crystal & space group & system & functional & remark & ω$_{max}$(Γ) [cm-1] & measured \\
\hline
ZnSnO$_2$ & P4mm, No. 99 & - & MACE-MPA-0+D3(BJ) (machine-learned potential) & without LO-TO splitting & 532 & - \\
GaBP2 & P3m1 & - & SCAN & without LO-TO splitting & 701 & - \\
Ca$_2$Hg$_3$Sn & R$\bar{3}$m, No. 166 & - & SevenNet-0 (machine-learned potential) & without LO-TO splitting & 106 & - \\
HfNbO₄ & Cmmm, No. 65 & - & r2SCAN & without LO-TO splitting & 774 & - \\
TiMoCo$_6$ & P$\bar{6}$m2, No. 187 & - & MACE-MPA-0 (machine-learned potential) & without LO-TO splitting & 248 & - \\
AlB2-type ThAl$_2$ & - & ε_[0001] = +2.4%, uniaxial & MACE-MPA-0 (machine-learned potential) & without LO-TO splitting & 388 & - \\
LiInTe2 & R3m & - & PET-OMat-S+D3(BJ) (machine-learned potential) & without LO-TO splitting & 387 & - \\
ordered Ge$_{0.75}$Sn$_{0.25}$ & P$\bar{3}$m1, No. 164 & +1.6% biaxial (0001) strain at constant perpendicular cell length & PBEsol & without LO-TO splitting & 262 & - \\
Ga2AlAs3 & Imm2 & +3% uniaxial strain along [010] & revPBE & without LO-TO splitting & 334 & - \\
BaPbZrSnO$_6$ & P4mm, No. 99 & - & SevenNet-0 (machine-learned potential) & without LO-TO splitting & 697 & - \\
tellurium-I & - & (0001) in-plane biaxial strain of +1.5% & PET-OMat-S+D3(BJ) (machine-learned potential) & without LO-TO splitting & 127 & unstrained Te (P3221): highest zone-centre phonon = 142 cm⁻¹ (Raman) \\
wurtzite cadmium selenide & P6$_3$mc, No. 186 & ε_[0001] = -3%, uniaxial & bond-order (force field) & without LO-TO splitting & 232 & - \\
2H-germanium & - & (0001) in-plane biaxial strain of +1.2% & Tersoff (force field) & without LO-TO splitting & 326 & unstrained Ge (4-layer polytype, P63/mmc): highest zone-centre phonon = 299 cm⁻¹ (powder, Raman) \\
HfZrTi$_2$O$_8$ & Cmm2, No. 35 & under uniaxial strain of +1% in the [100] direction, other dimensions fixed & PBEsol & without LO-TO splitting & 777 & - \\
ordered Cd$_{0.5}$Zn$_{0.5}$O & P3m1, No. 156 & - & PBE & without LO-TO splitting & 509 & - \\
hexagonal close-packed tin & - & - & SevenNet-0 (machine-learned potential) & without LO-TO splitting & 49 & Sn (β-Sn, I41/amd): highest zone-centre phonon = 126.6 cm⁻¹ (Γ5 mode, zero-pressure value of fit to pressure data, Raman spectroscopy) \\
Li2InSn & Fm-3m & - & PET-OMAD-S (machine-learned potential) & without LO-TO splitting & 295 & - \\
spinel hafnium(IV) nitride & - & - & MACE-MPA-0 (machine-learned potential) & without LO-TO splitting & 691 & - \\
WC-type vanadium carbide & - & (0001) in-plane biaxial strain of +2% & PBEsol & without LO-TO splitting & 514 & - \\
zinc blende aluminum phosphide & F$\bar{4}$3m, No. 216 & (001) in-plane biaxial strain of -0.8% & PBEsol+D3(BJ) & without LO-TO splitting & 453 & unstrained AlP (sphalerite, F-43m): zone-centre TO phonon = 439 cm⁻¹ (298 K) \\
cadmium chloride & - & two-dimensional structure, uniaxial strain ε$_{yy}$ = +1%, y in-plane and ⊥ shortest lattice vector & SevenNet-0+D3(BJ) (machine-learned potential) & without LO-TO splitting & 201 & - \\
zinc blende Si$_{0.5}$Ge$_{0.5}$ & F$\bar{4}$3m, No. 216 & (110) in-plane biaxial strain of +0.8% & Tersoff (force field) & without LO-TO splitting & 444 & Si0.5Ge0.5 (diamond-type random alloy, Fd-3m): highest zone-centre phonon = 490 cm⁻¹ (film, 300 K, Raman scattering) \\
Mn$_2$AlTaO$_6$ & Fm$\bar{3}$m, No. 225 & - & MACE-MPA-0 (machine-learned potential) & not the ground state; without LO-TO splitting & 882 & - \\
ordered Mg$_{0.25}$Zn$_{0.75}$O & Cm, No. 8 & (100) in-plane biaxial strain of -2.4% & PBEsol & without LO-TO splitting & 563 & - \\